{"formula": "Ta4V4Al3Sn", "sg": "P2/m", "xc": "r2SCAN+D3(BJ)", "mean atomic volume [A^3/atom]": 15.6}
{"formula": "L12 Mn3Ge", "case": "-2% (001) biaxial strain", "xc": "HSEsol", "remark": "doubtful", "mean atomic volume [A^3/atom]": 15.7}
{"formula": "Ni2In3", "sg": "P-3m1", "case": "+1.6% axial strain along [11-20] at fixed cross-section", "xc": "LDA", "theoretical bandgap [eV]": 0.00}
{"formula": "L10 CoPt", "experimental value": "CoPt (phase not stated): band gap = 0 eV (metallic, no gap)", "xc": "HSEsol", "remark": "doubtful: the cell isn't fully relaxed", "theoretical bandgap [eV]": 0.00}
{"formula": "IrSbSe", "sg": "Pmn2_1", "xc": "r2SCAN", "mean atomic volume [A^3/atom]": 20.9}
{"formula": "NaRuF6", "sg": "R-3", "xc": "PBEsol", "remark": "doubtful: it relaxed to a cell whose proportions differ from the given one's by over 8%", "m_e* [m_0]": 6.64}
{"formula": "MgGa2SiN4", "sg": "I-42m", "case": "-1.5% (001) biaxial strain", "xc": "HSE06", "theoretical bandgap [eV]": 4.36}
{"formula": "Ga5AlN6", "sg": "P3m1", "xc": "DD-r2SCANH", "theoretical lowest direct band-gap energy E_dir [eV]": 4.050}
{"formula": "Ga3NSb2", "sg": "Pmm2", "case": "at the lattice parameters of Ga3NAs2", "xc": "rev-vdW-DF2", "N(E) within ~0.4 eV of E_F [states/eV per atom]": 0.199}
{"formula": "Ga3N2As", "sg": "P3m1", "case": "-1% (10-10) biaxial strain", "xc": "r2SCAN", "mean atomic volume [A^3/atom]": 14.5}
{"formula": "Sr4Sb2O", "sg": "I4mm", "case": "(001) in-plane biaxial strain of +2.4%, no out-of-plane cell relaxation", "xc": "PBEsol", "remark": "doubtful", "static ε_r": 27.3}
{"formula": "Sr2ZrPdO6", "sg": "Fm-3m", "xc": "LC-ωPBE", "G_VRH [GPa]": 108.6, "VRH-averaged elastic modulus E [GPa]": 274.0, "elastic stiffness c11 [GPa]": 397.0, "elastic stiffness c12 [GPa]": 89.07, "elastic stiffness c44 [GPa]": 85.69, "highest Gamma-point phonon wavenumber of the calculated cell [cm^-1]": 879.9}
{"formula": "PtS", "sg": "P42/m", "case": "-0.75% biaxial strain in the (001) plane", "experimental value": "unstrained PtS (P42/mmc): volume = 18.36 Å³/atom (diffraction)", "xc": "SevenNet-l3i5 (machine-learned potential)", "mean atomic volume [A^3/atom]": 17.4}
{"formula": "Fe6MnPdB4", "sg": "Amm2", "xc": "PET-OMat-S (machine-learned potential)", "transverse sound velocity v_t of the polycrystalline aggregate [km s⁻¹]": 3.623, "elastic Debye temperature θ_D [K]": 566.5}
{"formula": "NH4At", "sg": "Imm2", "xc": "r2SCAN+D3(BJ)", "reciprocal of the direction-averaged inverse hole effective mass [m_0]": 1.991}
{"formula": "Cd2STe", "sg": "P-4m2", "case": "uniaxially strained by +3.6% along [100]", "xc": "HSE06", "theoretical bandgap [eV]": 1.31}